HSE run on Sr4Ag in Pm-3m finished: bulk modulus K = 15 GPa
r²SCAN run on Cu3NbTi4 in P4/mmm, tetragonal (remark: doubtful) finished: bulk modulus K = 134 GPa
GGA-PBEsol run on HfAg2In in Fm-3m finished: bulk modulus K = 124 GPa
HSE run on ScRh2Ag in P4/mmm finished: bulk modulus K = 160 GPa
PET-OMat-S (machine-learned potential) run on NaAlSeS in C2 finished: bulk modulus K = 17 GPa
SevenNet-l3i5 (machine-learned potential) run on B2S6SnTi in R-3, rhombohedral finished: bulk modulus K = 44 GPa
r²SCAN run on B2 RuSi finished: bulk modulus K = 279 GPa
MACE-MPA-0 (machine-learned potential) run on AuY2Zn in P4/mmm, tetragonal finished: bulk modulus K = 69 GPa
DFT-LDA run on Sc2SeTe in R-3m, rhombohedral finished: bulk modulus K = 86 GPa
GGA-PBEsol run on As4GeMg2Si in I-42m, tetragonal finished: bulk modulus K = 59 GPa
GGA-PBEsol run on Ca3Zn in P-6m2, hexagonal finished: bulk modulus K = 21 GPa
GGA-PBEsol run on MoRu2Ti in Cmcm, orthorhombic finished: bulk modulus K = 262 GPa
GGA-PBEsol run on Pt in Fm-3m finished: bulk modulus K = 290 GPa [measured: bulk modulus 277 GPa (equation of state from compression to 100 GPa)]
GGA-PBEsol run on Hg3S2Se in R3m, rhombohedral finished: bulk modulus K = 57 GPa
GGA-PBEsol run on AlAs3BiIn3 in R3m, rhombohedral finished: bulk modulus K = 51 GPa
GGA-PBEsol run on Al4RhRu3 in Pmmm, orthorhombic finished: bulk modulus K = 218 GPa
GGA-PBEsol run on Y2Au2Ga in Cmmm finished: bulk modulus K = 84 GPa
GGA-PBEsol run on Ga2InN4Y in I-4, tetragonal finished: bulk modulus K = 150 GPa
EAM (force field) run on AuPd3Pt8 in C2/m, monoclinic finished: bulk modulus K = 258 GPa
MACE-MPA-0 (machine-learned potential) run on ScTiCuGa in P4mm (remark: doubtful: it relaxed to a cell whose proportions differ from the given one's by over 8%) finished: bulk modulus K = 90 GPa
PET-MAD-S 1.6 (machine-learned potential) run on HfO4Zn2 in Imma, orthorhombic finished: bulk modulus K = 159 GPa
GGA-PBEsol run on Ga2SSe3Zn in P1, triclinic finished: bulk modulus K = 44 GPa
PET-OMat-S (machine-learned potential) run on F2Fe2OPb2S2 in I4/mmm, tetragonal finished: bulk modulus K = 72 GPa
MACE-MPA-0 (machine-learned potential) run on HgSSeZn in Cc, monoclinic finished: bulk modulus K = 52 GPa
GGA-PBEsol run on Ag2Hg2S5Sc2Te in P1, triclinic finished: bulk modulus K = 55 GPa
GGA-PBEsol run on Al4As3In2N3 in P3m1, trigonal finished: bulk modulus K = 95 GPa
GGA-PBEsol run on BMg3N3 in P63/m, hexagonal finished: bulk modulus K = 139 GPa
EAM (force field) run on CoNiPd in Imm2 finished: bulk modulus K = 163 GPa
PET-OMAD-S (machine-learned potential) run on AsAu2BaCaP in C2/m, monoclinic finished: bulk modulus K = 66 GPa
rVV10 run on AuHSe in P-1, triclinic (remark: doubtful: it relaxed to a cell whose proportions differ from the given one's by over 8%) finished: bulk modulus K = 22 GPa
HSE run on CMgSc2Sn in P4/mmm, tetragonal finished: bulk modulus K = 100 GPa
MACE-MPA-0 (machine-learned potential) run on Cr2CoAl3 in P4/mmm (remark: not the ground state) finished: bulk modulus K = 120 GPa